{"compound": "FO₂PbSc", "space_group": "Imma", "method": "HSE06", "calculated least direct gap [eV]": 3.85}
{"compound": "IInO", "space_group": "Pmmn", "method": "HSE06", "calculated least direct gap [eV]": 2.25}
{"compound": "F₆Rb₃Sc", "space_group": "Fm3̄m", "method": "PBE0", "calculated least direct gap [eV]": 8.95, "density [g/cm³]": 3.40, "energy above competing phases [meV/atom]": 29}
{"compound": "Co3O4", "space_group": "P2/m", "method": "r²SCAN+rVV10", "calculated least direct gap [eV]": 0.97}
{"compound": "Rb2TeSe2", "space_group": "Cmc21", "method": "HSE06", "calculated least direct gap [eV]": 1.53}
{"compound": "Cl₄Cs₂Pb", "space_group": "I4/mmm", "method": "HSE06", "calculated least direct gap [eV]": 3.44, "density [g/cm³]": 3.61, "energy above competing phases [meV/atom]": 14}
{"compound": "Cl₄KMo", "space_group": "P1̄", "method": "HSE06", "calculated least direct gap [eV]": 3.54}
{"compound": "AgBSe₄Tl₂", "space_group": "P1̄", "method": "HSE06", "calculated least direct gap [eV]": 0.66}
{"compound": "FNTh", "space_group": "R3̄m", "method": "r²SCAN+rVV10", "calculated least direct gap [eV]": 2.55, "measured": "band gap 3.0 eV (approximate experimental value)"}
{"compound": "α-NaFeO2-type HfN₂Sr", "method": "r²SCANh", "calculated least direct gap [eV]": 1.83, "density [g/cm³]": 8.58, "energy above competing phases [meV/atom]": 14}
{"compound": "BBa₂NO₆", "space_group": "Pmmn", "method": "r2SCAN", "calculated least direct gap [eV]": 1.79}
{"compound": "CuPRb₂", "space_group": "Cmcm", "method": "HSE06", "calculated least direct gap [eV]": 1.90}
{"compound": "AlLiO₆V₄", "space_group": "C2/m", "method": "r²SCAN+U", "calculated least direct gap [eV]": 2.61}
{"compound": "Ba₂CrO₆U", "space_group": "Fm3̄m", "method": "r²SCAN+U", "calculated least direct gap [eV]": 2.49}
{"compound": "Na₃O₄Ta", "space_group": "P2/c", "method": "HSE06", "calculated least direct gap [eV]": 6.36}
{"compound": "trirutile-type MgO₆Ta₂", "method": "HSE06", "calculated least direct gap [eV]": 4.48, "measured": "band gap 4.28 eV (absorption edge in optical transmission)"}
{"compound": "ZnBe2Pt2S5", "space_group": "Imm2", "method": "HSEsol", "calculated least direct gap [eV]": 2.62, "energy above competing phases [meV/atom]": 50}
{"compound": "CrKO₈Se₂", "space_group": "C2/m", "method": "HSE06", "calculated least direct gap [eV]": 4.64}
{"compound": "CuF₆FeK", "space_group": "P2₁/c", "method": "r2SCAN", "calculated least direct gap [eV]": 1.65}
{"compound": "pyrochlore Ge₂Lu₂O₇", "space_group": "Fd3̄m", "method": "r2SCAN", "calculated least direct gap [eV]": 4.46}
{"compound": "Bi₂Cl₃GaTe₃", "space_group": "P3̄", "system": "non-spin-polarized", "method": "r²SCAN+rVV10", "calculated least direct gap [eV]": 1.86}
{"compound": "BeLiO₄P", "space_group": "Pc", "method": "HSE06", "calculated least direct gap [eV]": 8.54, "density [g/cm³]": 2.64, "energy above competing phases [meV/atom]": 10}
{"compound": "UO2(OH)2", "space_group": "Aea2", "method": "HSE06", "calculated least direct gap [eV]": 4.57}
{"compound": "CaH₄Li₂", "space_group": "Cmmm", "method": "r2SCAN", "calculated least direct gap [eV]": 1.29}